Calculated properties

orthorhombic Mn2Sr2O5 (Pbam) by r2SCAN+U -> average volume per atom 12.6 Å³ per atom; vs experiment: volume 12.58 Å³/atom (diffraction)
tetragonal BiPbPt24Ni6 (P4/mmm) by DFT-r2SCAN -> average volume per atom 15.2 Å³ per atom
rhombohedral Al7Ga2Fe35Si26 (R-3) by DFT-r2SCAN -> average volume per atom 10.4 Å³ per atom
tetragonal WNb4C5 (I4/m) by DFT-r2SCAN -> average volume per atom 11.1 Å³ per atom